Simulation summary

| crystal | symmetry | system | theory | remark | highest Γ-point phonon frequency [cm⁻¹] | lab value |
|---|---|---|---|---|---|---|
| rock-salt YAs | - | - | PBEsol | without LO-TO splitting | 190 | - |
| hexagonal ZrNbN$_{2}$ | P$\bar{6}$m2 | -1.5% equibiaxial strain in (0001) | PBE | without LO-TO splitting | 638 | - |
| orthorhombic ordered Si$_{0.5}$Ge$_{0.5}$ | Pmma | - | PBE | without LO-TO splitting | 467 | Si0.5Ge0.5 (diamond-type random alloy, Fd-3m): highest zone-centre phonon = 490 cm⁻¹ (film, 300 K, Raman scattering) |
| orthorhombic PtPdSi$_{2}$ | Pmn2$_{1}$ | - | MACE-MPA-0 (machine-learned potential) | without LO-TO splitting | 349 | - |
| LaAlSe3 | R-3c | - | PET-MAD-S 1.6 (machine-learned potential) | without LO-TO splitting | 318 | - |
| tetragonal Zn$_{3}$S$_{2}$Se | I$\bar{4}$m2 | biaxially strained by -1.5% in the (001) plane, cell otherwise fixed | PBEsol | without LO-TO splitting | 335 | - |
| tetragonal HfTaC$_{2}$ | P4/mmm | pressure: 20 GPa | PBE | without LO-TO splitting | 681 | - |
| monoclinic ordered In$_{0.75}$Ga$_{0.25}$Se | Cm | - | PET-OMat-S+D3(BJ) (machine-learned potential) | without LO-TO splitting | 250 | - |
| trigonal GeSi$_{5}$ | P3m1 | - | PBEsol | without LO-TO splitting | 498 | - |
| hexagonal ordered W$_{0.5}$Mo$_{0.5}$Se$_{2}$ | P$\bar{6}$m2 | +1.2% equibiaxial strain in (0001) | PBE+D3(BJ) | without LO-TO splitting | 345 | - |
| Cd2AsBr | R3m | - | PET-OMat-S+D3(BJ) (machine-learned potential) | without LO-TO splitting | 212 | - |
| rhombohedral ZnAlPS | R3m | fixed ZnGaPS cell | PBEsol | without LO-TO splitting | 456 | - |
| TaRuP2 | Pmm2 | - | PET-MAD-S 1.6 (machine-learned potential) | without LO-TO splitting | 382 | - |
| LiH2OCl | Cmcm | - | WC | without LO-TO splitting | 3234 | - |
| monoclinic Zr$_{2}$GaSi$_{3}$ | C2/m | - | PET-OMat-S (machine-learned potential) | without LO-TO splitting | 403 | - |
| rock-salt CaS | Fm-3m | +2.4% biaxial strain in the (111) plane | PET-OMat-S (machine-learned potential) | without LO-TO splitting | 201 | unstrained CaS (Fm-3m): highest zone-centre phonon = 229 cm⁻¹ (single crystal, infrared reflection) |
| hexagonal AgAl | P$\bar{6}$m2 | biaxially strained by +2.4% in the (0001) plane, cell otherwise fixed | PBE | without LO-TO splitting | 230 | - |
| VS$_{2}$ | - | 2D sheet, fixed SnS$_{2}$ cell | MACE-MPA-0 (machine-learned potential) | without LO-TO splitting | 235 | - |
| orthorhombic TaW | Cmmm | -1.2% equibiaxial strain in (001) | PBEsol | without LO-TO splitting | 202 | - |
| tetragonal ordered Cd$_{0.5}$Hg$_{0.5}$Se | P$\bar{4}$m2 | biaxially strained by +1% in the (001) plane, cell otherwise fixed | WC | without LO-TO splitting | 180 | - |
| trigonal Ca$_{2}$NH | P$\bar{3}$m1 | shear strain of +3% between the [11$\bar{2}$0] and [1$\bar{1}$00] directions | PET-OMAD-S (machine-learned potential) | without LO-TO splitting | 743 | - |
| ordered GeS$_{0.5}$Se$_{0.5}$ | - | 2D sheet | WC | without LO-TO splitting | 307 | - |
| cubic BiCl$_{3}$ | Pm$\bar{3}$m | -2% equibiaxial strain in (001) | PBEsol | doubtful; without LO-TO splitting | 151 | - |
| monoclinic ZrGe$_{3}$O$_{8}$ | P2/m | - | rigid-ion Morse (force field) | without LO-TO splitting | 969 | - |
| alpha-SnO | P4/nmm | - | rev-vdW-DF2 | without LO-TO splitting | 444 | - |
| tetragonal Cd$_{7}$Sn | P4/mmm | - | PBEsol | without LO-TO splitting | 123 | - |
| trigonal ordered MoS$_{1.5}$Se$_{0.5}$ | P3m1 | uniaxially strained by -0.5% along [11$\bar{2}$0] | PBE+D3(BJ) | without LO-TO splitting | 462 | - |
| WTe$_{2}$ | - | 2D sheet, biaxial in-plane strain ε = +1.6% | CHGNet 0.3.0 (machine-learned potential) | without LO-TO splitting | 177 | - |
| rhombohedral ordered HgSe$_{0.4}$Te$_{0.6}$ | R3m | +2% equibiaxial strain in (001) | Stillinger-Weber (force field) | without LO-TO splitting | 199 | - |
| monoclinic HfMoO$_{5}$ | Pm | - | PET-OMat-S+D3(BJ) (machine-learned potential) | without LO-TO splitting | 820 | - |
| tetragonal Sr$_{2}$IrPdO$_{6}$ | I4/m | - | PET-OMat-S (machine-learned potential) | without LO-TO splitting | 636 | - |
| trigonal In$_{6}$As$_{2}$PSb$_{3}$ | P31m | - | SevenNet-l3i5 (machine-learned potential) | without LO-TO splitting | 297 | - |